* AgMgInI6 (R3, no. 146): r²SCAN+rVV10 electron mass in the lightest direction 1.43 mₑ, electron mass in the heaviest direction 10.44 mₑ, density-of-states mass of the electrons 6.47 mₑ, electrons' distance to the next band at their edge 2.23 eV, electrons' least distance to the next band, among the states near their edge 2.13 eV, hole mass in the lightest direction 2.56 mₑ
* Ni3In2Ga (P6/mmm, no. 191): r²SCAN+rVV10 net moment 0.00 μB per atom
* Li8AlN (P3m1, no. 156): DFT-r2SCAN density 0.87 g/cm³, energy above competing phases 48 meV/atom, cohesive energy 2.38 eV/atom, states at Fermi level 0.38 per eV per atom
* AgAuSb2 (P-3m1, no. 164): DFT-r2SCAN volume 23.9 Å³ per atom
* Ag2SiP2 (I-42d, no. 122): DD-RSH-CAM with spin-orbit coupling calculated band gap 0.68 eV
* LiGe2BrCl2 (P-3m1, no. 164): r²SCAN+D4 energy of formation -1.04 eV per atom
* NaPtB (P-6m2, no. 187): DFT-PBEsol energy of formation -0.14 eV per atom
* AlSbI5 (C2/m, no. 12): r²SCAN+D4 volume 43.0 Å³ per atom
* Y2AlSi2 (Immm, no. 71): DFT-r2SCAN phonon-limited resistivity at 300 K along the best direction in r2SCAN 16.73 μΩ cm, ratio of the highest to the lowest resistivity by direction in r2SCAN 2.43, phonon-limited resistivity at 77 K by Ziman's formula in r2SCAN 2.74 μΩ cm, rise of the phonon-limited resistivity with temperature at 300 K in r2SCAN 0.392 % per K, Drude lifetime of the electrons at 300 K in r2SCAN 11.7 fs, plasma energy in r2SCAN 4.03 eV
* SrZn2 (P63/mmc): DFT-r2SCAN net moment 0.00 μB per atom
* Pr4Sc5Rh7O24 (P-1, no. 2): DFT-HSE06 (remark: 4f levels left out) calculated least direct gap 2.49 eV
* Au2Al (Pnma, no. 62): a learned potential, quasi-harmonic to first order, on a structure that the potential relaxed and DFT didn't mean linear thermal expansion at 300 K by a learned potential 14.4 10⁻⁶/K, mean Grüneisen parameter at 300 K by a learned potential 2.60, thermal pressure coefficient at 300 K by a learned potential 6.44 MPa/K, thermal expansion along a at 300 K by a learned potential 13.7 10⁻⁶/K, thermal expansion along b at 300 K by a learned potential 18.7 10⁻⁶/K, thermal expansion along c at 300 K by a learned potential 10.9 10⁻⁶/K
* Y2NbRu3 (P4/mmm, no. 123): anisotropic Eliashberg theory in PBEsol superconducting temperature by anisotropic Eliashberg theory 0.0 K
* Ruddlesden-Popper Ba2ZrO4 (I4/mmm, no. 139): HSE06+D3 calculated band gap 4.64 eV
* Cs2ThCl6 (P-3m1, no. 164): r²SCAN+rVV10 highest vibration at Γ, without the longitudinal shift 307 cm⁻¹, strongest Raman line between 120 and 400 cm⁻¹ 307 cm⁻¹, scattering efficiency of the strongest Raman line between 120 and 400 cm⁻¹ 82.2 10⁻⁹ per cm and steradian, scattering efficiency of all the Raman lines between 120 and 400 cm⁻¹, longitudinal ones aside 150.0 10⁻⁹ per cm and steradian, share of the strongest Raman line between 120 and 400 cm⁻¹ in the spectrum's area 25 %
* BaCdIn3 (I-4m2, no. 119): DFT-r2SCAN net moment 0.00 μB per atom
* MoS2 (molybdenum(IV) sulfide) (P-6m2, no. 187): r²SCAN+D4 with independent particles and r²SCAN+D4's gap, where absorption reaches 1 per μm (remark: by direct transitions alone, 0.45 eV above the indirect gap) photon energy at which absorption reaches 1 per μm 1.78 eV
* HfGeTe4 (Cmc21): HSE06+D3 energy of formation -0.57 eV per atom
* CsVTeO6 (Ima2, no. 46): DFT-HSE06 calculated band gap 3.49 eV
* MnP-type RhSb: DFT-r2SCAN phonon-limited resistivity at 300 K along the best direction 25.08 μΩ cm, ratio of the highest to the lowest resistivity by direction 1.65, phonon-limited resistivity at 77 K by Ziman's formula in r2SCAN 5.47 μΩ cm, rise of the phonon-limited resistivity with temperature at 300 K in r2SCAN 0.354 % per K, Drude lifetime of the electrons at 300 K in r2SCAN 12.1 fs, plasma energy in r2SCAN 3.58 eV
* phosgenite-type lead bromocarbonate: DFT-HSE06 calculated least direct gap 3.72 eV
* ThPaPt2 (P21/c, no. 14): DFT-r2SCAN calculated band gap 0.00 eV
* Ag2Te (silver(I) telluride) (P4/nmm, no. 129), spin polarisation off: DFT-HSE06 calculated least direct gap 2.33 eV, density 6.30 g/cm³ [experiment: Ag2Te (III, hessite, monoclinic, P21/c): density = 8.405 g/cm³ (298 K, natural mineral)]
* LaCuSnH (P-3m1): isotropic Eliashberg theory in PBEsol superconducting temperature by isotropic Eliashberg theory 0.1 K
* SrMg5As4 (P2/m, no. 10): r²SCAN+rVV10 hole mass in the lightest direction 0.44 mₑ, hole mass in the heaviest direction 1.14 mₑ, density-of-states mass of the holes 1.66 mₑ, holes' distance to the next band at their edge 0.17 eV, holes' least distance to the next band, among the states near their edge 0.00 eV, distance from the holes' edge to the other spin's 0.00 eV
* Tm4IrHg2Cd (P4/mmm): DFT-r2SCAN density 12.66 g/cm³, energy above competing phases 30 meV/atom, states at Fermi level 0.50 per eV per atom
* RhTeBr (P42/mmc): DFT-r2SCAN net moment 0.00 μB per atom
* RhIrO4 (Pmn21, no. 31): DFT-r2SCAN volume 10.5 Å³ per atom
* InSb2Se4Br (C2/m): r²SCAN+rVV10 hole mass in the heaviest direction 1.99 mₑ, holes' distance to the next band at their edge 0.39 eV, electrons' least distance to the next band, among the states near their edge 0.13 eV, holes' least distance to the next band, among the states near their edge 0.08 eV, mean mass of the heavier carrier 0.80 mₑ, contrast between the electrons' and the holes' directions 2.8
* AcNbO4 (I41/a): DFT-r2SCAN highest vibration at Γ, without the longitudinal shift 814 cm⁻¹, strongest Raman line between 120 and 400 cm⁻¹ 309 cm⁻¹, scattering efficiency of the strongest Raman line between 120 and 400 cm⁻¹ 187.7 10⁻⁹ per cm and steradian, scattering efficiency of all the Raman lines between 120 and 400 cm⁻¹, longitudinal ones aside 481.5 10⁻⁹ per cm and steradian, share of the strongest Raman line between 120 and 400 cm⁻¹ in the spectrum's area 21 %
* NaLiZnCl4 (Pc): r²SCAN+rVV10 largest coupling of a longitudinal thickness vibration 26.6 %, largest longitudinal piezoelectric stress coefficient 0.51 C/m², largest transverse coefficient e31,f of a clamped film 0.61 C/m², largest harvesting figure e31,f²/ε 6.2 GPa, largest coupling of a shear thickness vibration 49.3 %
* Li2CN2 (lithium carbodiimide) (I4/mmm, no. 139): r²SCAN+rVV10 volume 11.5 Å³ per atom [experiment: volume = 11.78 Å³/atom (diffraction)]